| crystal | space group | case | functional | remark | result | expt. |
|---|---|---|---|---|---|---|
| RuCoSi4 (ruthenium cobalt silicide) | R-3m, No. 166 | at p = 12 GPa | PBE | - | D(E) averaged from about 0.2 eV below to about 0.2 eV above EF 0.317 states/eV per atom | - |
| TaVO5 | Cmcm | at 6 GPa | GLLB-SC | - | calculated band gap 2.66 eV | - |
| ScSn2NbO6 (scandium tin niobium oxide) | Amm2, No. 38 | - | RPBE | - | hole effective mass (harmonic mean over directions) 0.615 m_0 | - |
| B6 N5 P1 | R32, No. 155 | - | GFN1-xTB (tight binding) | - | cell volume per atom 10.2 Å^3/atom | - |
| O5 Sb1 Ta1 | Pmma, No. 51 | - | HSE03 | - | calculated band gap 1.49 eV | - |
| iron palladium | Pm-3m, No. 221 | - | MEAM (force field) | not the ground state | ΔE relative to the CuPt-type structure 181.3 meV atom⁻¹ | - |
| Li2TiF6 | P42/mnm | - | PBE | - | low-frequency dielectric constant 10.9 | - |
| Ni2CuSn intermetallic | F-43m, No. 216 | at p = 6 GPa | PET-OMat-S (machine-learned potential) | - | cell volume per atom 12.9 Å^3/atom | Ni2CuSn (Fm-3m) at ambient pressure: volume 13.05 Å³/atom (diffraction) |